Simulation summary

1. PbSe [Cmcm, orthorhombic]: HSE06 hybrid DFT calculated electronic band gap 1.23 eV [experiment: PbSe (Fm-3m): band gap = 0.27 eV (powder, diffuse reflectance)]
2. Ag2GaAlTe4 [I-4], (121) surface: r2SCAN+rVV10 E$_{surf}$ 0.52 J/m2
3. MgGa$_2$Si(BO$_3$)$_4$ [R$\bar{3}$, rhombohedral], neutral O-site vacancy (VO), oxygen-rich environment: r2SCAN meta-GGA formation energy 5.26 eV
4. NaSc6RhI12 [R-3], (11-20) surface: r2SCAN+rVV10 E$_{ads}$ of CO (this calculation's functional) -0.74 eV, CO bond length after adsorption 1.127 Å
5. TlGeAsO$_6$ [P321, trigonal]: r2SCAN+rVV10 magnetization M 0.00 μB/atom
6. Cd$_8$BeTe$_9$ [C222, orthorhombic]: a fit to the RPA's screening (on r2SCAN's bands) inverse range of the dielectric screening 1.18 Å⁻¹
7. TaOI3 [P63/mcm], (10-10) surface: r2SCAN+rVV10 ionisation energy 6.53 eV
8. RbSc$_2$Hf$_5$N$_8$ [P6$_3$/mmc, hexagonal]: r2SCAN meta-GGA Wulff shape elongation 1, equilibrium morphology flatness 7.05, percentage of total facet area from the dominant form in the equilibrium morphology 79 %, average surface energy γ$_{avg}$ of the Wulff particle 0.74 J/m2
9. Na$_3$SrBi$_4$OSe$_7$ [P1, triclinic], (010) face: r2SCAN meta-GGA adsorption energy of intact H$_2$O (r²SCAN) -0.54 eV
10. Li$_3$TlF$_6$ [P2$_1$/c, monoclinic]: r2SCAN+rVV10 average volume per atom 10.8 A^3/atom
11. In$_3$AsSe$_3$ [Cm, monoclinic], (010) face: r2SCAN+rVV10 E$_{surf}$ 0.55 J/m2
12. Rh$_3$In$_5$GaTe [Fmm2, orthorhombic]: r2SCAN meta-GGA elastic shear modulus 40 GPa, Young modulus 106 GPa
13. Cu2Sb-type MnAlGe [P4/nmm, tetragonal], elements: metals: r2SCAN meta-GGA E$_{form}$ of the lowest-energy stoichiometric antisite pair 0.58 eV
14. Zn2Be2Se3S [C2]: r2SCAN meta-GGA crystallographic density D$_x$ 4.57 g/cm³, formation energy with respect to competing phases 36 meV atom⁻¹, cohesion energy 3.56 eV/atom
15. Cs$_2$Ni$_2$C$_6$O$_{15}$ [P$\bar{3}$1c, trigonal]: r2SCAN+U crystallographic density D$_x$ 3.11 g/cm³
16. NaZn$_3$AlSe$_5$ [P2$_1$2$_1$2$_1$, orthorhombic]: r2SCAN+rVV10 magnetization M 0.00 μB/atom
17. orthorhombic CdPdSn₂O₆ [Cmmm, No. 65]: r2SCAN+rVV10 average volume per atom 12.4 A^3/atom
18. Pt2PbBi [P-6m2]: r2SCAN+rVV10 elastic shear modulus 35 GPa, Young modulus 95 GPa
19. Sr$_2$GaTaO$_6$ [I4/m, tetragonal]: HSE06 hybrid DFT calculated direct band gap 5.68 eV, calculated E$_g$^SOC 5.59 eV
20. NaLaBe$_4$N$_4$ [I422, tetragonal]: HSE06 hybrid DFT magnetization M 0.00 μB/atom
21. La$_2$Ti$_2$O$_7$ [P2$_1$, monoclinic]: r2SCAN+U heat of formation -3.66 eV/atom
22. ScCo$_2$P$_2$ [P$\bar{3}$m1, trigonal]: r2SCAN meta-GGA magnetization M 0.00 μB/atom
23. Cs2Li2SeS [C2/m]: HSE06 hybrid DFT heat of formation -1.28 eV/atom
24. BaSc$_4$Os$_2$Sn [Cmcm, orthorhombic]: r2SCAN+rVV10 magnetization M 0.00 μB/atom
25. KLa12Sn2VO24 [R3]: r2SCAN meta-GGA average volume per atom 17.4 A^3/atom
26. ScTi$_3$S$_6$ [P$\bar{1}$, triclinic]: r2SCAN meta-GGA heat of formation -1.75 eV/atom
27. NaAg3Th2O6 [C2/m]: r2SCAN meta-GGA average volume per atom 18.4 A^3/atom
28. CaAlSi$_2$ [P$\bar{3}$m1, trigonal]: r2SCANh mean E$_{vac}$ for a set of vacancies 1.26 eV
29. ZrTiBeGe$_3$Se [P4/nmm, tetragonal]: a learned potential, on a structure that the potential relaxed and DFT didn't equilibrium volume V$_0$ from ML force field relaxation only (no DFT relaxation) 16.03 A^3/atom, MLIP formation energy (MLIP-relaxed structure, no DFT relaxation) -0.677 eV/atom, ΔE$_{MLIP}$ vs. competing phases (MLIP-relaxed, not DFT-relaxed) 79 meV atom⁻¹
30. CsKBa$_5$Nb$_8$O$_{26}$ [P4/mmm, tetragonal]: r2SCAN meta-GGA elastic shear modulus 38 GPa, Young modulus 95 GPa
31. La15Cu16O45(BO3) [Cm]: r2SCAN+U bulk modulus 160 GPa
32. ZnAlON [Pca2$_1$, orthorhombic]: r2SCAN meta-GGA heat of formation -1.69 eV/atom